Computed values

zirconium osmium gold antimonide Zr3Os2AuSb3 [Imm2], gap: HSE06, wavelength: 365, period: 100, width: 30, height: 150
functional: Meep, on PBEsol with the gap of HSE06
WGP extinction ratio at 365 nm: 51.8 dB
WGP transmission T (λ = 365 nm): 56 %

sodium yttrium copper oxide NaYCu2O4 [I4/mmm]
functional: HSE
remark: without spin-orbit coupling
valence-band DOS effective mass md* from HSE06: 5.19 m_e
hole Fermi surface complexity factor (HSE06): 23.0
HSE06 hole effective mass along the lightest direction: 0.43 m_e
minimum vertical separation between the two highest valence bands near the VBM (HSE06): 0.64 eV
assured hole Fermi surface complexity factor (HSE06): 23.0
assured hole DOS mass mdh calculated with the HSE06 hybrid functional: 5.19 m_e

yttrium hafnium oxide Y2HfO5 [C2/c]
functional: r²SCAN
net magnetization: 0.0 μB/atom

Mg2Zn intermetallic [Pnnm]
functional: r²SCAN
bandwidth of hyperbolic dispersion: 0.00 eV
C* (CIE L*C*h): 0.0
L* colour parameter: 95
a*: 0.00
CIELAB yellow-blue coordinate b*: 0.0
minimum plasma energy over polarizations: 6.30 eV

B2AsP [P-4m2]
functional: r²SCAN
formation energy: -0.3 eV/atom

potassium gallium tin phosphide KGaSnP2 [P63mc], temperature: 300
functional: Boltzmann equation in PET-MAD, on a structure that the potential relaxed and DFT didn't
directionally averaged lattice contribution to the thermal conductivity at 300 K (MLFF + BTE): 7.06 W/(m·K)
κL along the highest-κL direction (BTE, MLIP, 300 K): 9.38 W/(m·K)
κL along the lowest-κ direction at 300 K (MLIP, BTE): 2.42 W/(m·K)
lattice thermal conductivity anisotropy ratio κ_max/κ_min at 300 K (BTE, machine-learned potential): 3.87
MLIP-BTE average κ_lat at 300 K with no isotope scattering: 7.37 W/(m·K)
MLIP-BTE average phonon linewidth normalized by frequency at 300 K: 1.16 %

lithium palladium hydride LiPdH2 [I41/amd]
functional: r²SCAN
bulk modulus: 91 GPa

CuInAs2Se6 [P31c]
functional: r²SCAN
volume: 27 Å³ per atom

Bi2O2(TeO3) [P1]
functional: r²SCAN+rVV10
static dielectric constant: 35
measured: Bi2O2(TeO3) (Aem2): static permittivity = 36 (single crystal, along c, 295 K, AC dielectric measurement)

BeFeSiO4 [R3]
functional: r²SCAN+U, Reuss's bound at 300 K
bulk modulus at 300 K (Reuss average, r2SCAN+U): 150.8 GPa

chalcopyrite magnesium silicon nitride [I-42d]
functional: r²SCAN
theoretical density: 3.16 g/cm^3
cohesive energy: 5.33 eV/atom
measured: MgSiN2 (Pna21): density = 3140 kg/m³ (ceramic, 300 K)

lithium titanium nitride Li2Ti3N4 [R-3m]
functional: r²SCAN, for the best-conducting or the mean polarisation
energy of the lowest-lying plasmon mode for the most conducting or the mean polarization: 1.89 eV